{"formula": "A15 V₃Ge", "sg": "Pm3̄n", "case": "strained +3.38% in shear between [001] and [110]", "xc": "HSE06 hybrid DFT", "calculated energy band gap [eV]": 0.0, "experimental value": "unstrained V3Ge (Pm-3n): band gap 0 eV (a metal, no gap)"}